Crystal; Space group; System; lab value; Functional; Remark; Result
Li2TiO3; Immm; +3.38% shear strain between [001] and [100]; -; BLYP; -; "energy relative to the unstrained structure 0.144 meV per atom; shear stress σs 0.157 GPa"
NbAg2; P6422; at 4.5 GPa; -; MACE-MPA-0 (machine-learned potential); -; volume 17.6 Å3/atom
WTe2; -; two-dimensional (2D) nanosheet; -; r²SCAN; -; VBM depth below vacuum 4.81 eV
Fe2CoPt3Ni2; Pmm2; -; -; EAM (force field); -; volume 12.2 Å3/atom
CuZnO2; R3m; -; -; MACE-MPA-0 (machine-learned potential); without LO-TO splitting; highest-frequency Γ mode without LO–TO splitting 444 1/cm
AlGaPSb; Pm; -; -; MACE-MPA-0 (machine-learned potential); -; volume 24.8 Å3/atom
HfO2; P42/nmc; -1% biaxial strain in the (110) plane; unstrained HfO2 (P21/c): volume = 11.53 Å³/atom (diffraction); revPBE; -; volume 11.4 Å3/atom
ZnGeN2; P-6m2; on the lattice of ZnSiN2; -; r²SCAN; -; "density of electronic states g(E) within roughly 0.2 eV on either side of the Fermi level 0.263 states/eV per atom; Fermi velocity averaged over the Fermi surface 4.400 10⁵ m/s"
TiSi4C5; R3m; -; -; PET-OMat-S (machine-learned potential); -; ΔEf -0.18 eV per atom
HfSnSi2O8; I-4m2; -1.2% biaxial strain in the (001) plane; -; GGA-PBE; -; lowest zone-centre optic mode frequency (negative when imaginary) 131.9 1/cm
Ge4SSe2Te; Pm; -; -; r²SCAN+rVV10; -; volume 24.2 Å3/atom
HgSe; F-43m; on the lattice of HgS; unstrained HgSe (zincblende, F-43m): bulk modulus = 50 GPa; GGA-PBE; -; bulk modulus K 79 GPa